Simulation summary

SiAs₂Se₅ [P-1] / r²SCAN+rVV10 / density 4.39 g/cm³ / energy above competing phases 12 meV/atom / cohesive energy 3.32 eV/atom
AlHfVO₆ [P2/c] / DFT (r2SCAN) / density 6.51 g/cm³ / energy above competing phases 65 meV/atom / cohesive energy 6.63 eV/atom
WTc2O7 [I-4m2] / SCAN / largest atomic moment 0.81 μB / magnetisation 0.00 T / size of the spin polarisation at Fermi level 0.00 % / lead of parallel spins over the best other order -80 meV per magnetic atom
BiCoGaO₆ [P6₃22] / r²SCAN+U+rVV10 / energy of formation -1.16 eV/atom
Sb₂O₅ [C2/c] / r²SCAN+rVV10 / volume 11.4 Å³/atom; vs measured: volume = 11.37 Å³/atom (diffraction)
tetrahedral LiFeO₂ / r²SCAN+U / largest altermagnetic splitting 0.18 eV / mean altermagnetic splitting 0.019 eV / lead of the best altermagnetic order over the best other 49.2 meV per magnetic atom
NbMn₂AlC₂ [P6₃/mmc] / DFT (r2SCAN) / calculated band gap 0.00 eV
Os₇Ir₃B₁₀ [P-6m2], no spin / DFT (r2SCAN) / energy of formation -0.24 eV/atom
NaRuO3 [Pnma], (110) surface / DFT (r2SCAN) / surface energy 1.16 J/m2
NiGaCrO₄ [Imma] / r²SCAN+U / largest atomic moment 2.43 μB / magnetisation 0.00 T / lead of parallel spins over the best other order -13 meV per magnetic atom
SrPrInSnO₆ [Pc] / DFT (r2SCAN) (remark: 4f levels left out) / calculated band gap 3.24 eV
fergusonite YNbO₄ [C2/c] / hybrid DFT (HSE06) / calculated least direct gap 5.38 eV; vs measured: band gap = 4.1 eV
VPO₅ [P-1] / DFT (r2SCAN) / energy of formation -2.25 eV/atom; vs measured: VPO5 (phase not stated): formation enthalpy = -1658.5 kJ/mol (298 K)
NbVS4 [Pmmn] / r²SCAN+rVV10 / energy of formation -1.13 eV/atom
Sc₂MoO₅ [P2₁/c] / DFT (r2SCAN) / volume 11.3 Å³/atom
Mg₂IrO₄ [P2/m] / DFT (r2SCAN) / energy of formation -2.05 eV/atom
MnP-type FeP / DFT (r2SCAN) / volume 11.3 Å³/atom; vs measured: volume = 11.80 Å³/atom (diffraction)
LaCuO₃ [Pm-3m] / DFT (r2SCAN) / bulk modulus 194 GPa
Zn₃MnVN₄ [C2] / DFT (r2SCAN) / volume 12.0 Å³/atom
SrScHfAs₃ [P3m1] / a learned potential, on a structure that the potential relaxed and DFT didn't / volume by a learned potential, on a structure that it relaxed and DFT didn't 22.91 Å³ per atom / formation energy by a learned potential, on a structure that it relaxed and DFT didn't -1.332 eV per atom / energy above rivals by a learned potential, on a structure that it relaxed and DFT didn't 42 meV per atom
Tc₄Os₃Al [P2/m] / DFT (r2SCAN) / calculated band gap 0.00 eV
La₅GdO₈ [P3m1] / DFT (r2SCAN) / density 6.48 g/cm³ / energy above competing phases 28 meV/atom / cohesive energy 6.80 eV/atom
TiWN₂ [P4/mmm] / DFT (r2SCAN) / density 10.96 g/cm³ / energy above competing phases 321 meV/atom / states at Fermi level 0.50 per eV per atom
LuIrO₄ [Pnnm] / DFT (r2SCAN) / energy of formation -2.07 eV/atom